Compound & Symmetry & Method & Remark & Result & experiment \\
\hline
Ti5Ga3 & I4/mcm & r2SCAN meta-GGA & the magnetic order is undecided & site magnetic moment (max.) 0.65 μ_B; magnitude of the spin polarisation of the Fermi-level density of states 31 % & - \\
VO2 & Pmn21 & r2SCAN+U & - & site magnetic moment (max.) 0.82 μ_B; spontaneous magnetization 0.39 T; E(lowest non-FM order) − E(FM) 10.9 meV per magnetic atom & - \\
ScMnBi$_{2}$ & No. 187 & r2SCAN meta-GGA & the magnetic order is undecided & site magnetic moment (max.) 4.11 μ_B; spontaneous magnetization 0.43 T; magnitude of the spin polarisation of the Fermi-level density of states 10 %; E(lowest non-FM order) − E(FM) 4 meV per magnetic atom & - \\
Ba2FeMoO6 & P63mc & r2SCAN meta-GGA & - & site magnetic moment (max.) 3.58 μ_B; spontaneous magnetization 0.34 T; E(lowest non-FM order) − E(FM) 1 meV per magnetic atom & Ba2FeMoO6 (Fm-3m): ordered moment = 4.1 μB (for Fe, 10 K, neutron powder diffraction), saturation moment per atom = 0.372 μB (polycrystal, 10 K, SQUID magnetometry) \\
Ti$_{6}$Ru$_{2}$Os$_{7}$Ge$_{5}$ & No. 160 & r2SCAN meta-GGA & - & site magnetic moment (max.) 1.15 μ_B; spontaneous magnetization 0.00 T; magnitude of the spin polarisation of the Fermi-level density of states 0.0 %; E(lowest non-FM order) − E(FM) -1 meV per magnetic atom & - \\
Zn$_{7}$Mn$_{2}$O$_{9}$ & No. 8 & r2SCAN+U & - & site magnetic moment (max.) 3.99 μ_B; spontaneous magnetization 0.00 T; E(lowest non-FM order) − E(FM) -88 meV per magnetic atom & - \\
Co$_{5}$Se$_{4}$I$_{2}$ & No. 164 & r2SCAN+rVV10 & - & site magnetic moment (max.) 1.99 μ_B; spontaneous magnetization 0.00 T; magnitude of the spin polarisation of the Fermi-level density of states 0.0 %; E(lowest non-FM order) − E(FM) -10 meV per magnetic atom & - \\
vanadium borate & No. 2 & GGA-PBE & - & site magnetic moment (max.) 0.62 μ_B; spontaneous magnetization 0.00 T; E(lowest non-FM order) − E(FM) -31 meV per magnetic atom & VBO3 (R-3c): net moment = 0.362 μB/atom (from static magnetisation) \\
Sr$_{2}$Mn$_{2}$AsF$_{5}$ & No. 107 & r2SCAN+U & - & site magnetic moment (max.) 3.99 μ_B; spontaneous magnetization 0.00 T; E(lowest non-FM order) − E(FM) -94 meV per magnetic atom & - \\
PbGd2O2 & I4/mmm & r2SCAN meta-GGA & - & site magnetic moment (max.) 6.85 μ_B; spontaneous magnetization 0.00 T; magnitude of the spin polarisation of the Fermi-level density of states 0.0 %; E(lowest non-FM order) − E(FM) -9 meV per magnetic atom & - \\
KCuMnS$_{2}$ & No. 66 & r2SCAN meta-GGA & - & site magnetic moment (max.) 3.87 μ_B; spontaneous magnetization 0.00 T; E(lowest non-FM order) − E(FM) -316 meV per magnetic atom & - \\
RbUF$_{6}$ & No. 67 & r2SCAN+rVV10 & - & site magnetic moment (max.) 0.86 μ_B; spontaneous magnetization 0.00 T; E(lowest non-FM order) − E(FM) -3 meV per magnetic atom & - \\
EuRu$_{4}$B$_{4}$ & No. 137 & GGA-PBE & - & site magnetic moment (max.) 6.43 μ_B; spontaneous magnetization 0.00 T; magnitude of the spin polarisation of the Fermi-level density of states 0.0 %; E(lowest non-FM order) − E(FM) -1 meV per magnetic atom & - \\
CuNi(OH)$_{2}$F$_{2}$ & No. 43 & r2SCAN meta-GGA & - & site magnetic moment (max.) 1.64 μ_B; spontaneous magnetization 0.00 T; E(lowest non-FM order) − E(FM) -27 meV per magnetic atom & - \\
EuRu$_{2}$As$_{2}$ & No. 139 & r2SCAN meta-GGA & - & site magnetic moment (max.) 6.82 μ_B; spontaneous magnetization 0.86 T; magnitude of the spin polarisation of the Fermi-level density of states 32 %; E(lowest non-FM order) − E(FM) 11 meV per magnetic atom & saturation moment per atom = 1.352 μB (polycrystal, 2 K, SQUID magnetometry in 10 kOe) \\
manganese molybdate & No. 88 & r2SCAN meta-GGA & - & site magnetic moment (max.) 4.30 μ_B; spontaneous magnetization 0.00 T; E(lowest non-FM order) − E(FM) -10 meV per magnetic atom & - \\
TlNpO3 & P4/mbm & r2SCAN meta-GGA & - & site magnetic moment (max.) 1.73 μ_B; spontaneous magnetization 0.29 T; E(lowest non-FM order) − E(FM) 2 meV per magnetic atom & - \\
K3CoF6 & P-1 & r2SCAN+U & the magnetic order is undecided & site magnetic moment (max.) 3.15 μ_B; spontaneous magnetization 0.00 T; E(lowest non-FM order) − E(FM) 0.0 meV per magnetic atom & - \\
KLiOs$_{2}$O$_{6}$ & No. 194 & r2SCAN meta-GGA & - & site magnetic moment (max.) 0.81 μ_B; spontaneous magnetization 0.00 T; E(lowest non-FM order) − E(FM) -101.3 meV per magnetic atom & - \\
K2NaMnF6 & I4/m & r2SCAN+U & the magnetic order is undecided & site magnetic moment (max.) 3.29 μ_B; spontaneous magnetization 0.33 T; E(lowest non-FM order) − E(FM) 0.0 meV per magnetic atom & - \\
Y2Co3Al & R32 & r2SCAN meta-GGA & - & site magnetic moment (max.) 1.70 μ_B; spontaneous magnetization 0.42 T; magnitude of the spin polarisation of the Fermi-level density of states 30 %; E(lowest non-FM order) − E(FM) 30 meV per magnetic atom & - \\
monoclinic trirutile CrTa$_{2}$O$_{6}$ & - & r2SCAN+U+rVV10 & - & site magnetic moment (max.) 3.03 μ_B; spontaneous magnetization 0.00 T; E(lowest non-FM order) − E(FM) -3 meV per magnetic atom & - \\
CaCrF6 & R-3 & r2SCAN+U & - & site magnetic moment (max.) 1.64 μ_B; spontaneous magnetization 0.20 T; E(lowest non-FM order) − E(FM) 0.0 meV per magnetic atom & - \\
Nb$_{2}$Mn$_{3}$Fe & No. 5 & r2SCAN meta-GGA & - & site magnetic moment (max.) 2.83 μ_B; spontaneous magnetization 0.00 T; magnitude of the spin polarisation of the Fermi-level density of states 0.0 %; E(lowest non-FM order) − E(FM) -40 meV per magnetic atom & - \\